First-principles data

L12 Pt3Ti(311) slab (Pm-3m), 5.9 Å thick by PBEsol → E_vac − EF 4.9 eV [experiment: Pt3Ti (Pm-3m): work function = 5.02 eV (single crystal, (111) face, ultraviolet photoelectron spectroscopy)]
wolframite-type scandium niobate (P2/c) by PBEsol → computed band gap 3.5 eV [experiment: band gap = 4.8 eV (monoclinic wolframite-type, powder, UV-vis diffuse reflectance)]
Y2SrTe4(110) slab (Cmcm), 8.3 Å thick by HSE12 → computed smallest direct gap 2.778 eV
SnCaK2O4 (P2/m), neutral vacant K site (site 2 of 2), supercell size: 32 atoms, reference: pure elements by LDA (remark: doubtful: it includes the strain energy of another functional's geometry) → defect formation enthalpy ΔHf 4.2 eV
Co2PuSi2 (Fmmm), Ni atom occupying a Co lattice site, substituted fraction x = 1/12 by PBEsol → substitutional energy 0.0 eV
NbRbCs2OF5 (I4mm) by r²SCAN → unit cell dimension a 6.674 Å, c 9.358 Å, crystallographic density Dx 4.424 g cm⁻³, mean NN distance 2.310 Å, closest atom–atom distance 1.781 Å
SnPbSe2 (P-1), neutral vacant Pb site, supercell size: 32 atoms, reference: pure elements by LDA (remark: doubtful) → defect formation enthalpy ΔHf 1.2 eV
HfMoN (P4/nmm), (100) surface, 9.5 Å film by MACE-MPA-0 (machine-learned potential) → E_surf 2.6 J/m²
Sn3Ta2SSe9 (P3m1), neutral vacant Se site (site 2 of 9), 45 atoms/cell by HSE06+D3(BJ) → N(E) within ~0.4 eV of EF 0.201 states/eV per atom
LuRbO2 (P6_3/mmc), neutral vacant Lu site, 32 atoms/cell by r²SCAN → cell spin magnetic moment 2.98 μ_B, max. atomic spin moment ms 0.478 μ_B
Ta2NiS6, neutral vacant S site (next to 1 Ni) in a sheet, 27 atoms/cell by AM05 → E_vac − EF 5.3 eV
PdSc3Ge3(100) slab (C2/m), 9.5 Å thick by r2SCAN+rVV10 → N(E) within ~0.2 eV of EF 0.616 states/eV per atom
yttrium fluoroselenide(11-20) slab (P6_3/mmc), 3.9 Å thick by HSE06 → electron affinity χ 4.7 eV
Sn2Zn2Sr3 (Immm), neutral Sn self-interstitial, supercell size: 35 atoms, reference: pure elements by PBEsol (remark: doubtful: a reported test of magnetic order or of stability may not show what is said of it) → defect formation enthalpy ΔHf 0.2 eV
In2Sr3As4(010) slab (C2/m), 8.7 Å thick by HSE12s (remark: doubtful: it includes the strain energy of another functional's geometry) → E_surf 0.7 J/m²
SnHfZn4O8 (P2/m), N atom occupying an O lattice site (next to 2 Sn and 2 Zn), substituted fraction x = 1/16 by SevenNet-l3i5 (machine-learned potential) → substitutional energy 4.1 eV
NbV2Ga2 (C2/m) by HSE03 → N(E) within ~0.2 eV of EF 0.421 states/eV per atom
Zr3HfO8 (P422) by PBEsol → volume 11 Å³ per atom
HfIrIn (P-62m), neutral Hf vacancy, 27-atom cell by BEEF-vdW → N(E) within ~0.4 eV of EF 0.591 states/eV per atom
AlCu3Ni4(100) slab (I4/mmm), 9.0 Å thick by HSE06 → N(E) within ~0.2 eV of EF 0.343 states/eV per atom
La2RuAlO6 (R-3), (11-20) surface, 11.1 Å film by HSE06 → max. atomic spin moment ms 0.695 μ_B
Al5AgTi2 (P4/mmm) by HSE06 → N(E) within ~0.4 eV of EF 0.308 states/eV per atom
SnInNi3S2 (R-3m), neutral Sn-on-In antisite defect, 28 atoms/cell by SCAN → N(E) within ~0.4 eV of EF 0.447 states/eV per atom
Ba2SrCaBi2 (P-4m2) by PBEsol → transverse sound velocity vt of the polycrystalline aggregate 1.301 km s⁻¹, θD from the mean sound velocity 127.7 K
SnTi2Ba3O9 (Cmm2), neutral Ba-on-Ti antisite defect, supercell size: 30 atoms, reference: pure elements by r²SCAN → defect formation enthalpy ΔHf 8.8 eV
CrMoBa2O6 (Fm-3m), Sc atom occupying a Mo lattice site, substituted fraction x = 1/4 by PBEsol → N(E) within ~0.4 eV of EF 0.233 states/eV per atom, spin polarization P close to the Fermi level 12.25 %, cell spin magnetic moment 9.971 μ_B, max. atomic spin moment ms 2.133 μ_B
NbHf3VC5(010) slab (Imm2), 6.7 Å thick by PBEsol → N(E) within ~0.2 eV of EF 0.280 states/eV per atom
GaScN2 (R-3m), neutral vacant Ga site, supercell size: 28 atoms, reference: pure elements by BEEF-vdW → defect formation enthalpy ΔHf 5.0 eV
Mo2W2PdPt7 (Pmm2) by PET-OMat-S (machine-learned potential) → G_Hill 116.7 GPa, VRH Young's modulus 305.1 GPa, frequency of the highest optical mode at Γ in the computed cell 201.1 cm-1, ΔH_mix relative to MoWPt4 (Pmmn) and MoWPd4 (Pmmn) -4.284 meV/atom, ν_VRH 0.307, isotropic aggregate VP 4.788 km s⁻¹
In7P5As2 (I-4m2), Zn atom occupying an In lattice site (site 2 of 4), substituted fraction x = 1/14 by r²SCAN → computed gap between the highest occupied and lowest unoccupied levels 0.000 eV
Fe3RuTa2 (P6_3/mmc) by HSE06 → N(E) within ~0.4 eV of EF 0.555 states/eV per atom, spin polarization P close to the Fermi level 23.50 %, max. atomic spin moment ms 3.166 μ_B
KO3Br (R3m) by LDA → volume 15 Å³ per atom [experiment: volume = 16.95 Å³/atom (diffraction)]